First-principles data

Q: What does DFT (r2SCAN) give for tetragonal TiMnIrRu (#131)?
A: The density of states within about 0.2 eV of the Fermi energy is 0.473 states/eV per atom, the spin polarisation near the Fermi level is 74.91 %, the VRH shear modulus G is 114.0 GPa, the Hill-averaged Young's modulus is 292.9 GPa, the C11 is 377.5 GPa and the C12 is 122.1 GPa.

Task: estimate the DFT (r2SCAN) result for cubic Ti4Co3IrBi4 (#215) (remark: doubtful: two programs disagree under PBEsol).
Answer: index of refraction at 589 nm 5.713

Q: What does DFT (LDA) give for trigonal Ti2Pt2Se5Te3 (#156)?
A: The density of states within about 0.4 eV of the Fermi energy is 0.537 states/eV per atom.

Task: estimate the HISS result for Al2TaC2 (Immm).
Answer: lowest zone-center optical phonon frequency (negative if imaginary) 151.2 cm⁻¹

Task: estimate the DFT (PBEsol) result for orthorhombic TiNb5NiPt (#25).
Answer: cell volume per atom 16.2 A^3/atom

Q: What does AM05 give for cubic Pu4As3P (#221)?
A: The density of states within about 0.2 eV of the Fermi energy is 3.814 states/eV per atom, the spin polarisation near the Fermi level is 97.08 % and the maximum spin magnetic moment on a single atom is 4.898 μB.

Task: estimate the MS1 result for rhombohedral LaAlO3 (R-3c).
Answer: calculated band gap Eg 4.55 eV
When it is measured, the band gap is 5.6 eV (single crystal, optical measurement).

Task: estimate the DFT (r2SCAN) result for monoclinic Ga7AlAs2Sb6 (#6) (under biaxial strain of +1.6% in the (001) plane).
Answer: energy difference ΔE with respect to the unstrained lattice 3.701 meV per atom and ⟨σ∥⟩ (tension positive) 1.349 GPa

Q: What does PET-OMAD-S (machine-learned potential) give for trigonal GaB2N2P (#156)?
A: The VRH shear modulus G is 102.5 GPa, the Hill-averaged Young's modulus is 263.4 GPa, the C11 is 311.3 GPa, the C12 is 170.4 GPa, the C13 is 81.61 GPa and the C33 is 574.5 GPa.

Q: What does DFT (PBEsol) give for cubic CaMgCo4 (#216) (+0.75% uniaxial strain parallel to [001])?
A: The net magnetic moment μ is 0.92 Bohr magnetons per atom.

Task: estimate the PET-OMat-S (machine-learned potential) result for hexagonal Mn4SnC2As (#187) (remark: not the ground state; without LO-TO splitting).
Answer: highest Γ-point phonon frequency 560 cm⁻¹

Q: What does vdW-DF3-opt1 give for Cs3RbPd2H4 (Amm2)?
A: The calculated Eg (direct) is 1.163 eV.

Q: What does DFT (PBEsol) give for tetragonal CsRbH2 (#123) (under biaxial strain of +2.4% in the (110) plane)?
A: The cell volume per atom is 24.8 A^3/atom.

Task: estimate the PET-OMAD-S (machine-learned potential) result for tetragonal LaAg6Si2 (#123).
Answer: lowest zone-center optical phonon frequency (negative if imaginary) 77.37 cm⁻¹

Task: estimate the rev-vdW-DF2 result for trigonal VZrS2Se2 (#164) (under 2 GPa pressure).
Answer: volume change -5.105 %

Q: What does DFT (PBEsol) give for monoclinic La2Pd2Au3 (#12)?
A: The heat of formation is -0.77 eV per atom.

Task: estimate the SevenNet-l3i5 (machine-learned potential) result for orthorhombic Na2CdBr4 (#65).
Answer: lowest zone-center optical phonon frequency (negative if imaginary) 46.00 cm⁻¹

Q: What does DFT (PBEsol) give for Pb2P2O7 (C2/m)?
A: The electron band mass is 0.65 m_0.

Q: What does DFT (r2SCAN) give for orthorhombic TaWRhNi5 (#38)?
A: The ρ is 12.89 g cm⁻³, the avg. NN distance rNN is 2.525 Å, the unit-cell parameter a is 4.278 Å, the lattice constant b is 5.144 Å, the unit cell dimension c is 8.908 Å and the average distance from the Rh site to its 12 nearest neighbors is 2.598 Å.

Q: What does GW (G0W0@PBE) give for rhombohedral GaAlO3 (#160)?
A: The calculated Eg (direct) is 5.044 eV.
As measured, GaAlO3 (alloy, R-3c) has a band gap of 6.45 eV (film, XPS energy-loss onset).

Q: What does PBEsol+U give for vanadium dioxide(R) (shear strain of +4.5% between the [001] and [100] directions) (remark: doubtful: the cells may be in different spin or electronic states, so their differences needn't come from the stated change)?
A: The maximum spin magnetic moment on a single atom is 0.925 μB and the energy difference ΔE with respect to the unstrained lattice is -8.342 meV per atom.

Q: What does DFT (r2SCAN) give for Sc2Fe7 (C2/m)?
A: The density of states within about 0.2 eV of the Fermi energy is 0.604 states/eV per atom, the spin polarisation near the Fermi level is -42.38 % and the maximum spin magnetic moment on a single atom is 2.579 μB.

Task: estimate the DFT (r2SCAN) result for rhombohedral Pt2Pb5 (#166).
Answer: cell volume per atom 27.0 A^3/atom

Task: estimate the hybrid DFT (HSE06) result for V8CrMo3 (C2/m).
Answer: cell volume per atom 13.5 A^3/atom

Task: estimate the PBE+U result for hexagonal CdZnCr3O8 (#186).
Answer: calculated E_CBM − E_VBM over the mesh k-points only (may exceed the true Eg, taken as 0 if below 0.1 eV) 0.72 eV

Task: estimate the DFT (r2SCAN) result for monoclinic Rh3MnAs4 (#6).
Answer: bulk elastic modulus 118 GPa

Task: estimate the DFT (PBEsol) result for antiperovskite Cr3SnN.
Answer: net magnetic moment μ 0.00 Bohr magnetons per atom

Task: estimate the BLYP result for tetragonal GaAl4As4Sb (#119).
Answer: calculated Eg (direct) 1.087 eV

Task: estimate the hybrid DFT (HSE06) result for tetragonal CsTlRuBr6 (#131).
Answer: net magnetic moment μ 0.22 Bohr magnetons per atom

Task: estimate the MVS result for NbSnPtSe6 (R3) (at 1 GPa).
Answer: density of states within about 0.2 eV of the Fermi energy 0.403 states/eV per atom

Task: estimate the v2-sregTM result for Sc2Fe3Ir (R-3m) (spins up-up-down).
Answer: net magnetic moment μ 0.32 Bohr magnetons per atom

Q: What does BLYP give for orthorhombic FePd2PtNi4 (#47) (remark: doubtful: it includes the strain energy of another functional's geometry)?
A: The heat of formation is 0.00 eV per atom.